Simulation summary

Compound & Symmetry & Case & Functional & Remark & Result & experimental value \\
\hline
Ca2Ga2O5 & Ima2 & +2% biaxial strain in the (001) plane, other dimensions held & evGW0@r²SCAN & - & calculated minimum direct band gap 4.054 eV & - \\
C4H6N2Se2Ge & Pmmn & - & HSE06+D3 & - & calculated minimum direct band gap 4.282 eV & - \\
C$_{38}$H$_{52}$N$_2$Te$_2$ & #2 & - & r²SCAN-L & - & calculated minimum direct band gap 1.639 eV & - \\
C6N6O3 & P21 & +1.5% biaxial strain in the (001) plane & HSE06+D3(BJ) & - & calculated minimum direct band gap 3.937 eV & - \\
C$_{14}$H$_{14}$N$_4$O$_4$ & #2 & at 1 GPa & r²SCAN+D3(BJ) & - & calculated minimum direct band gap 1.919 eV & - \\
AlBiO3 & C2/m & +2% biaxial strain in the (001) plane & LDA & - & calculated minimum direct band gap 2.938 eV & - \\
Cs$_3$RhF$_6$ & #225 & - & DD-RSH-CAM & - & calculated minimum direct band gap 9.037 eV & - \\
Sr$_3$VN$_3$ & #63 & - & DD-PBE0 & - & calculated minimum direct band gap 2.058 eV & - \\
ZnInSnN3 & Cc & - & HSE06 & - & calculated minimum direct band gap 1.121 eV; hole effective mass m$_h$* harmonically averaged over directions 0.340 m_0 & - \\
delafossite ScCuO2 & R-3m & +4.5% biaxial strain in the (0001) plane & B1WC & - & calculated minimum direct band gap 3.645 eV & unstrained ScCuO2 (3-layer polytype, R-3m): optical gap = 3.88 eV (powder, UV-vis absorption spectra) \\
MgB$_2$GeO$_6$ & #148 & +1.5% shear strain between [1-100] and [0001] & GW (G0W0 from r²SCAN) & - & calculated minimum direct band gap 7.861 eV & - \\
BeTiIrGa & #216 & - & LDA & - & calculated minimum direct band gap 0.854 eV & - \\
coesite (silica) & - & -2.4% uniaxial strain along [001], other dimensions held & r²SCAN & doubtful: a label or description may not fit the structure that was computed & calculated minimum direct band gap 6.883 eV & unstrained SiO2 (P42/mnm): optical gap = 8.75 eV (single crystal, 290 K, optical absorption threshold) \\
GaAl3P2Sb2 & Cm & +3% biaxial strain in the (001) plane & HLE17 & - & calculated minimum direct band gap 0.533 eV & - \\
HfSeTe & #24 & - & B1WC & - & calculated minimum direct band gap 2.507 eV; median of the energy distribution of optical transitions 5.152 eV & - \\
Li$_2$AgTaSe$_2$S$_2$ & #42 & - & HSE06 & - & calculated minimum direct band gap 2.852 eV & - \\